Simulation summary

Compound	Space group	System	Functional	Remark	Magnetic moment per atom [μB/atom]	measured
orthorhombic Fe3Co2Ni	Cmmm, No. 65	under uniaxial strain of -3% in the [100] direction	DFT-PBEsol	-	2.0	-
trigonal VSn2S3Se3	P3m1, No. 156	under uniaxial strain of -1.2% in the [1-100] direction	PBE+D3(BJ)	-	0.1	-
monoclinic Fe3Co5	Pm, No. 6	-	AM05	-	2.0	-
monoclinic LiMn2N2F2	Cm, No. 8	-	PBE+U	not the ground state	1.0	-
NbWV2S8	P-6m2	spins alternating (0001) planes	PBE+D3(BJ)	-	0.0	-
hexagonal Mg4ScCrO7	P6_3/mmc, No. 194	-	PBE+U	-	0.2	-
orthorhombic K3VO3F2	Fmm2, No. 42	-	PBE+U	-	0.0	-
monoclinic SrNiSi2O6	C2/c, No. 15	-	DFT-PBEsol	-	0.2	-
orthorhombic CuMnAs	Pmm2, No. 25	-	DFT-PBE	-	0.9	-
tetragonal W2CoNi	P4/mmm, No. 123	-	DFT-PBEsol	not the ground state	0.1	-
rhombohedral HfVCSi	R3m, No. 160	-	DFT-PBE	-	0.1	-
orthorhombic Fe5Ni	Cmmm, No. 65	under uniaxial strain of -0.5% in the [100] direction	DFT-PBEsol	-	1.9	-
trigonal Ti2MnCN2	P3m1, No. 156	-	DFT-PBE	-	0.3	-
orthorhombic K3PdCoO4	Cmcm, No. 63	-	PBE+U	-	0.0	-
tetragonal MnFeAl2	P4/mmm, No. 123	-	DFT-PBE	-	0.6	MnFeAl2 (alloy, Pm-3m): saturation moment per atom 0.44 μB (2 K, SQUID)
hexagonal MnSe	P6_3/mmc, No. 194	at 16 GPa	DFT-PBEsol	not the ground state	1.0	-